Computed values

Calculations on In4Lu3RhRu [P-6, #174] with r2SCAN meta-GGA yield a volume of 21.3 Å³/atom.
With r2SCAN meta-GGA, we obtain for B2Ir2Mo [P6_3/mmc, #194] a volume of 11.6 Å³/atom.
With r2SCAN+rVV10, we obtain for As5Mn6Rb3 [P4mm, #99] a volume of 23.7 Å³/atom.
Calculations on antifluorite Na2O with HSE06 hybrid DFT yield a volume of 13.9 Å³/atom. As measured, Na2O (Fm-3m) has a volume of 14.25 Å³/atom (diffraction).